When SnSiO4 (P21) is calculated with SevenNet-0 (machine-learned potential), the formation energy from the elements is -2.09 eV per atom.
When the (110) facet of tetragonal Au1 Pt1 Ti2 (P4/mmm) (4.0 Å thick film) is calculated with WC, the theoretical band gap is 0.00 eV.
We ran HSE06 on trigonal ordered Sc0.25In0.25Al0.5N (P3m1) and found that its theoretical lowest direct band-gap energy E_dir is 2.698 eV.
When the (001) facet of B1 scandium monoantimonide (14.7 Å thick film) is calculated with PBEsol, the vacuum work function is 4.38 eV.
When the (010) surface of HfZrN (Cmmm) (7.7 Å film) is calculated with PBE, the vacuum work function is 3.31 eV.
We ran PBE on A15 V3Sn and found that its volume is 15.3 A^3/atom. Measurements on V3Sn (Pm-3n) find a volume of 15.23 Å³/atom (diffraction).
When P substituting for Se (site 2 of 5) in Cd3Mg3SSe5 (P3m1) (1 in 20) is calculated with RPBE (remark: doubtful: it includes the strain energy of another functional's geometry), the substitution energy is 1.99 eV.
We ran r2SCAN on a neutral Nb-on-Ir antisite in Nb3Ir (Pm-3n) (32-atom cell) and found that its mean outward displacement of first-shell atoms from the defect site is 0.021 Å and its largest displacement of a host atom is 0.021 Å.